{"formula": "SnGeS3", "sg": "P21/c, No. 14", "experiment": "band gap 2.23 eV", "xc": "HSE06", "calculated minimum direct energy gap [eV]": 2.31, "calculated SOC-corrected band gap [eV]": 2.03}
{"formula": "sodium niobium oxide", "sg": "P63/mmc, No. 194", "xc": "r2SCAN", "ε_elec from r2SCAN": 4.37}
{"formula": "LaCr3As3", "sg": "Pnma, No. 62", "xc": "r2SCAN+rVV10", "volumetric mass density [g/cc]": 5.93, "E_compound − E_competing phases [meV atom⁻¹]": 160, "cohesive energy [eV atom⁻¹]": 4.12, "total density of states (TDOS) at E_F [per eV per atom]": 0.50}
{"formula": "Cu2FeGaRh2O7", "sg": "R3m", "xc": "r2SCAN+U", "resultant moment per magnetic site with spin orientations relaxed [μ_B]": 0.00}
{"formula": "CrGe4", "sg": "Im-3m, No. 229", "xc": "r2SCAN", "maximum on-site magnetic moment [μ_B]": 2.39, "saturation magnetisation μ_0M_s [T]": 0.00, "magnitude of the spin polarization at the Fermi level [%]": 0.00, "energy of the lowest non-ferromagnetic order relative to the ferromagnetic state [meV per magnetic atom]": -21}
{"formula": "Cu6ZnO8", "sg": "Fm-3m, No. 225", "xc": "r2SCAN", "remark": "the magnetic order is undecided", "net spin moment [μB/atom]": 0.13}
{"formula": "BaCoTe3", "sg": "P4mm, No. 99", "xc": "r2SCAN", "average volume per atom [Å^3/atom]": 33.3}
{"formula": "Cr3ZnN (111)", "sg": "P-4m2, No. 115", "xc": "r2SCAN", "E_vac − E_F [eV]": 4.85}